Calculated properties

compound  symmetry  system  method  remark  result  expt.
Cd2ZnSTe2  P3m1  -  Stillinger-Weber (force field)  -  C44 22.44 GPa; Poisson's ratio (Voigt–Reuss–Hill average) 0.315; polycrystalline longitudinal sound velocity 3.793 km s⁻¹; polycrystalline transverse sound velocity 1.974 km s⁻¹; elastic Debye temperature θD 215.4 K  -
geikielite (MgTiO3)  R-3  -  PET-MAD-S 1.6 (machine-learned potential)  -  C44 83.54 GPa; Poisson's ratio (Voigt–Reuss–Hill average) 0.268; polycrystalline longitudinal sound velocity 8.608 km s⁻¹; polycrystalline transverse sound velocity 4.848 km s⁻¹; elastic Debye temperature θD 739.8 K  longitudinal speed of sound = 8.38 km/s (ilmenite structure, polycrystal), transverse speed of sound = 4.49 km/s (ilmenite structure, polycrystal), Debye temperature = 687 K (from elastic constants, from the density and sound velocities measured by Liebermann)
TaPd3  Pm-3m  -  DFT-PBEsol  -  C44 56.11 GPa; Poisson's ratio (Voigt–Reuss–Hill average) 0.384; polycrystalline longitudinal sound velocity 4.752 km s⁻¹; polycrystalline transverse sound velocity 2.062 km s⁻¹; elastic Debye temperature θD 281.0 K  -
LaAl2N3  P-3m1  -  PET-OMat-S (machine-learned potential)  -  C44 72.46 GPa  -
Pb3C2Ge  P3m1  -  PET-OMat-S (machine-learned potential)  -  C44 18.80 GPa  -
In2GaP3  I-4m2  constrained to the In2GaAs3 lattice  PET-OMat-S+D3(BJ) (machine-learned potential)  doubtful: a control may not isolate what it is meant to, or may not be quite as described  C44 41.69 GPa  -
niobium arsenide  I41md  -  DFT-PBEsol  -  C44 91.98 GPa; Poisson's ratio (Voigt–Reuss–Hill average) 0.273; polycrystalline longitudinal sound velocity 6.129 km s⁻¹; polycrystalline transverse sound velocity 3.424 km s⁻¹; elastic Debye temperature θD 439.6 K  Debye temperature = 450 K (Weyl semimetal phase, single crystal, calorimetric, thermal relaxation calorimetry)
MgHg3S2Te2  P3m1  -  PBE+D3(BJ)  doubtful  C44 9.72 GPa; Poisson's ratio (Voigt–Reuss–Hill average) 0.409; polycrystalline longitudinal sound velocity 3.061 km s⁻¹; polycrystalline transverse sound velocity 1.200 km s⁻¹; elastic Debye temperature θD 130.8 K  -